Simulation summary

Calculations on GeSn11 (P31m) with r²SCAN yield a density of states within about 0.4 eV of the Fermi level of 0.058 states/eV per atom.
With rMS-RPBEl, we obtain for Y2P (P4/nmm) an energy of formation of -1.0 eV/atom.
With HSE, we obtain for Al1 Ir1 Li1 Nb1 (P-42m) a density of states within about 0.4 eV of the Fermi level of 0.124 states/eV per atom.
Calculations on 1T-TiSe2 (+0.75% uniaxial deformation along [11-20]) with r2SCAN+D3(BJ) yield a volume of 22 Å³/atom. Experimentally, unstrained TiSe2 (P-3m1) has a volume of 21.60 Å³/atom (diffraction).
With GGA-PBEsol, we obtain for VSe (P63/mmc) (-1% biaxial strain in the (0001) plane) (remark: not the ground state) a density of states within about 0.2 eV of the Fermi level of 1.055 states/eV per atom, a mean Fermi velocity of 2.255 10⁵ m/s, a spin polarisation near the Fermi level of 42.43 %, a largest spin moment on one atom of 1.762 μB, an energy relative to the unstrained cell of 0.863 meV/atom and a mean in-plane stress, positive in tension of -0.692 GPa.
Calculations on As2 Ce1 Pd1 (P4/nmm) with GGA-PBEsol yield a calculated band gap of 0.0 eV.
Calculations on Ca2 Ni11 Pd1 Ta2 (I4/mmm) with BEEF-vdW (remark: doubtful: it includes the strain energy of another functional's geometry) yield an energy of formation of -0.1 eV/atom.
Calculations on naquite (FeSi) (+3% uniaxial deformation along [110]) with GGA-PBEsol yield an energy relative to the unstrained cell of 10.61 meV/atom and a uniaxial stress, positive in tension of 10.38 GPa.
With rSCAN, we obtain for Fe1 Ni6 Sn1 (P4/mmm) a calculated band gap of 0.0 eV.
Calculations on BaSrPt2Si2 (P-6m2) with OFR2 yield a density of states within about 0.4 eV of the Fermi level of 0.715 states/eV per atom.
With GGA-PBEsol, we obtain for As1 In1 S4 (I-4) a bulk modulus of 18 GPa.
With DFT-LDA, we obtain for gamma′-Ni3Al (Pm-3m) a net moment of 0.1 μB/atom. Measurements on it find a saturation moment per atom of 0.0575 μB (L12).
With EAM (force field), we obtain for Co4PdCu (P-6) (+1.6% uniaxial strain along [11-20], other dimensions held) an energy relative to the unstrained cell of 2.154 meV/atom and a uniaxial stress, positive in tension of 3.560 GPa.
With HSE, we obtain for Au1 Ga1 Se2 (R-3m) a calculated smallest direct gap of 1.153 eV.
With PBE0-1/3, we obtain for As1 Cd2 Cs4 Mg2 Sb3 (Fmm2) (under an applied pressure of 0.5 GPa) a calculated band gap of 2.0 eV.
With MACE-MPA-0 (machine-learned potential), we obtain for Au4 Bi3 Ga3 (P3m1) (+1% equibiaxial strain in (0001)) a volume of 24 Å³/atom.